Formula	Symmetry	Case	experiment	Functional	Remark	Result
BaCdOSe	P6_3mc	-	-	r²SCAN+D4	-	hole effective mass (harmonic mean over directions) 0.478 mₑ
Ti2CN4	P-3m1	-	-	DFT (PBEsol)	-	static dielectric constant ε0 30
ThOHI	R-3m	-	-	r²SCAN+D4	-	static dielectric constant ε0 11
Na3HF2	Immm	-0.8% uniaxial strain along [001]	-	DFT (PBEsol)	-	static dielectric constant ε0 6
rock-salt scandium mononitride	Fm-3m	-	smallest direct gap 2.1 eV (rock-salt)	r2SCAN meta-GGA	-	calculated minimum direct band gap 1.303 eV
La6AsP3Se2	C2	-	-	r2SCAN meta-GGA	-	volume 28 Å³/atom
Ba2Lu2O5	P4/mmm	-3% biaxial strain in the (001) plane	-	DFT (PBEsol)	-	calculated minimum direct band gap 2.067 eV
NiAs-type cobalt monoantimonide	P6_3/mmc	-	a = 3.874, c = 5.198 Å (NiAs type), density 8.8 g/cm³	DFT (PBEsol)	-	cell length a 3.822 Å; unit-cell parameter c 5.123 Å; mass density 9.259 g/cm3; average nearest-neighbor distance ⟨dNN⟩ 2.551 Å
BaLaAuGa	F-43m	-	-	r2SCAN meta-GGA	-	lowest ω_opt(Γ) (< 0 if imaginary) 48.03 1/cm
Al2B3N5	R3m	at 10 GPa	-	r2SCAN meta-GGA	-	cell length a 2.756 Å; unit-cell parameter c 33.91 Å; mass density 3.494 g/cm3; average nearest-neighbor distance ⟨dNN⟩ 1.607 Å; shortest N nearest-neighbour distance 1.509 Å; maximum first-shell bond length around nitrogen 1.855 Å
K3TeO3F3	R3	-	-	SevenNet-l3i5 (machine-learned potential)	without LO-TO splitting	highest optical phonon frequency at Γ 742 1/cm
CrB-type scandium monosilicide	-	-	-	GAM	without LO-TO splitting	highest optical phonon frequency at Γ 484 1/cm
BaCaMg	P4/nmm	-	-	r2SCAN meta-GGA	-	volume 42 Å³/atom
CuHg2AlSe4	I-42m	-	-	PET-OMAD-S (machine-learned potential)	-	C44 26.54 GPa; frequency of the highest optical mode at Γ in the computed cell 331.3 1/cm; Hill-averaged Poisson ratio 0.355; longitudinal wave speed cL in a polycrystal 3.517 km/s; S-wave velocity of the polycrystalline material 1.665 km/s; Debye temperature (elastic) 191.4 K
In5ScN6	P31m	-	-	optB86b-vdW	-	calculated energy gap 0.7 eV
LaNiSi	Fdd2	-	-	HSE06 hybrid DFT	-	volume 20 Å³/atom
SrPtGa	P-6m2	-	-	mBEEF	-	DOS near EF (about ±0.2 eV) 0.559 states/eV per atom; average vF 5.733 10⁵ m/s
CV2	P-3m1	+2% uniaxial strain along [0001]	-	HSE06 hybrid DFT	-	lowest ω_opt(Γ) (< 0 if imaginary) 197.5 1/cm
Mn2AlSi	I4mm	-	-	HSE06 hybrid DFT	-	C13 120.1 GPa; C33 401.6 GPa; C44 92.34 GPa; Hill-averaged Poisson ratio 0.236; longitudinal wave speed cL in a polycrystal 8.031 km/s; S-wave velocity of the polycrystalline material 4.721 km/s
wurtzite cadmium(II) sulfide	-	-	a = 4.135, c = 6.749 Å (hexagonal), density 4.82 g/cm³ (300 K)	r2SCAN meta-GGA	-	cell length a 4.168 Å; unit-cell parameter c 6.773 Å; mass density 4.709 g/cm3; average nearest-neighbor distance ⟨dNN⟩ 2.547 Å; shortest Cd nearest-neighbour distance 2.547 Å; maximum first-shell bond length around cadmium 2.552 Å
L12 Au3Cu	-	-	-	EAM (force field)	without LO-TO splitting	highest optical phonon frequency at Γ 155 1/cm
silicon dioxide	C2	-	SiO2 (P3221): volume 12.55 Å³/atom (diffraction)	DFT (PBEsol)	-	volume 15 Å³/atom
TaNb2N3	P31m	-	-	vdW-DF2	-	volume 14 Å³/atom
CsRbHg2Bi2	P4mm	-	-	HSE06 hybrid DFT	-	DOS near EF (about ±0.2 eV) 0.216 states/eV per atom